DFT results

| Crystal | Symmetry | System | measured | Method | Remark | Volume per atom [A^3/atom] |
|---|---|---|---|---|---|---|
| monoclinic FeNbO4 | P2/c | - | volume 10.82 Å³/atom (diffraction) | CHGNet 0.3.0 (machine-learned potential) | not the ground state | 11.3 |
| ordered Cd0.5Zn0.5S | P3m1, no. 156 | - | - | CHGNet 0.3.0+D3(BJ) (machine-learned potential) | - | 22.1 |
| fluorite-type silica | Fm-3m, no. 225 | - | SiO2 (P3121): volume 12.58 Å³/atom (diffraction) | DFT (PBEsol) | - | 7.8 |
| ordered Hf0.5Zr0.5N | P-6m2, no. 187 | - | - | PET-MAD-S 1.6 (machine-learned potential) | - | 11.8 |
| ferric oxide (Fe2O3) | R-3c, no. 167 | +0.5% (10-10) biaxial strain | unstrained Fe2O3 (C2/c): volume 10.07 Å³/atom (293 K, diffraction) | rigid-ion Morse (force field) | - | 9.6 |
| GaBNAs | P-6m2 | at 2 GPa | - | r²SCAN+rVV10 | - | 16.1 |
| AlCu | Pm-3m, no. 221 | - | AlCu (C2/m): volume 14.03 Å³/atom (diffraction) | SevenNet-0 (machine-learned potential) | - | 13.3 |
| W2MoSi6 | C222, no. 21 | uniaxially strained by +1.6% along [100] | - | DFT (PBE) | - | 13.8 |
| LaMnSi2O7 | Cmme, no. 67 | - | - | PBE+U | - | 11.9 |
| BiRuLa2O6 | R3, no. 146 | at 5 GPa | - | PET-OMat-S (machine-learned potential) | - | 14.2 |
| TiSiO4 | R-3m | - | - | SevenNet-l3i5 (machine-learned potential) | - | 21.0 |
| ordered PbS0.2Se0.8 | Immm, no. 71 | uniaxially strained by +3.6% along [001] | - | PET-OMat-S (machine-learned potential) | - | 29.8 |
| Mo4S6SeTe | Pm, no. 6 | at 2 GPa | - | PBE+D3(BJ) | - | 17.7 |
| Ge2HfZrO6 | I4mm, no. 107 | at 6 GPa | - | DFT (PBEsol) | - | 13.0 |
| VHf2TaO8 | Cmm2, no. 35 | - | - | DFT (r2SCAN) | - | 11.8 |
| CrTiSiN | R3m, no. 160 | - | - | MACE-MPA-0 (machine-learned potential) | - | 11.4 |